rock-salt GaAs [Fm-3m]; GGA-PBE (remark: doubtful: it includes the strain energy of another functional's geometry); energy relative to the wurtzite structure 314.2 meV/atom
TiWO$_{4}$ [Cmmm], +2% strain applied along the [010] axis; PET-MAD-S 1.6 (machine-learned potential); volume 11 Å³ per atom
cubic PbZrO3 [Pm-3m]; GGA-PBEsol; volume 14 Å³ per atom [experimental value: PbZrO3 (Pbam): volume = 14.25 Å³/atom (300 K, diffraction)]
4H-copper [P6$_{3}$/mmc], +1.5% strain applied along the [11$\bar{2}$0] axis; r²SCAN; lowest optical phonon at the zone centre (negative if imaginary) 78.58 cm⁻¹
HfMoP2 [Imm2], -1.6% uniaxial strain along [001]; SCAN; density of states within about 0.2 eV of the Fermi level 0.156 states/eV per atom; mean Fermi velocity 3.277 10⁵ m/s
Cu$_{5}$Ni$_{3}$ [Cm], +1.5% equibiaxial strain in (001); GGA-PBEsol; longest distance from Cu to its first shell of neighbours 2.553 Å; strain normal to the (001) plane -1.685 %
SiGe [Pmna]; Tersoff (force field); volume 21 Å³ per atom
paraelectric LN [R$\bar{3}$c], -1.5% equibiaxial strain in (11$\bar{2}$0); PBE0@PBE; calculated band gap 5.2 eV [experimental value: LiNbO3 (R3c): optical gap = 3.72 eV (single crystal, undoped)]
In2PAs [P-4m2], -2% uniaxial strain along [001]; GFN1-xTB (tight binding); lowest optical phonon at the zone centre (negative if imaginary) 31.32 cm⁻¹
CoRh [R$\bar{3}$m]; r²SCAN; density of states within about 0.2 eV of the Fermi level 1.029 states/eV per atom; mean Fermi velocity 4.235 10⁵ m/s; spin polarisation near the Fermi level -62.13 %; largest spin moment on one atom 2.115 μB
BiSb$_{3}$Te$_{6}$, two-dimensional (2D) nanosheet; PW91; electron affinity 4.3 eV
ZnPbSe$_{2}$ [R3m]; HSE06@PBE; calculated band gap 1.0 eV